First-principles data

| formula | symmetry | system | method | remark | magnetic moment per atom [Bohr magnetons per atom] | lab value |
|---|---|---|---|---|---|---|
| VSnSe4 | - | sheet, +1% uniaxial strain in its plane, at right angles to a shortest lattice vector | WC | doubtful | 0.13 | - |
| TaTiO₄ | P-42₁m | - | DFT-LDA | - | 0.06 | - |
| Mn₂CuAgIn₈ | P422 | - | GGA-PBE | - | 0.00 | - |
| AgCuCr2O4 | C2/m | - | r2SCAN0 | - | 0.75 | - |
| antiperovskite Fe₂Ni₂N | P4/mmm | +1.2% biaxial strain in the (001) plane | GGA-PBEsol | - | 1.25 | - |
| Nb₂Ni₃Si | P6₃/mmc | - | GGA-PBE | - | 0.03 | - |
| L10 NiFe | - | at 6 GPa | GGA-PBE | - | 1.60 | NiFe (alloy, Fm-3m) at ambient pressure: saturation moment per atom = 1.64 μB (magnetic induction) |
| La₂RuAlO₆ | R-3 | - | GGA-PBEsol | - | 0.10 | - |
| CrWN₂ | R-3m | on the lattice of CrNbN2 | DFT-LDA | - | 0.46 | - |
| L12 FePt3 | Pm-3m | - | optB88-vdW | not the ground state | 1.04 | Fe0.25Pt0.75 (alloy, Fm-3m): saturation moment per atom = 0.94 μB (4.2 K, magnetization) |
| CsMnCrF₆ | Imma | - | PBE+U | - | 0.89 | - |
| K₄Ni₆AuSi₂ | R-3m | - | GGA-PBE | - | 0.00 | - |
| FeVO₃ | R3c | +3% biaxial strain in the (0001) plane, other dimensions held | GGA-PBEsol | doubtful | 0.60 | unstrained FeVO3 (phase not stated): saturation moment per atom = 0.03 μB (4.2 K, at 11 kG, weak net moment, vibrating coil magnetometer) |
| ReCl₆ | R-3 | - | DFT-LDA | - | 0.05 | - |
| Heusler Co2MnSi | Fm-3m | - | r²SCAN | - | 1.25 | saturation moment per atom = 1.2 μB (L2_1) |
| MgNiF4 | Cmmm | - | GGA-PBE | - | 0.33 | - |